kesterite ZnCu2SiS4 (I-4) was studied in r2SCAN, where its volume per atom equals 18 Å³/atom. Measurements on ZnCu2SiS4 (Pmn21) find a volume of 18.26 Å³/atom (296 K, diffraction).
3R graphite (C) was studied in GFN1-xTB (tight binding), where its volume per atom equals 9 Å³/atom. Experimentally, it has a volume of 8.74 Å³/atom (diffraction).